First-principles data

Calculations on GdPS4 in #142 with PBEsol ΔSCF, scaled to measurement yield an estimated position of the lowest-energy 4f–5d absorption of trivalent cerium of 3.00 eV.
With r2SCAN+U ΔSCF, scaled to measurement, we obtain for LaMg2PN4 in #152 an estimated position of the lowest-energy 4f–5d absorption of trivalent cerium of 2.45 eV.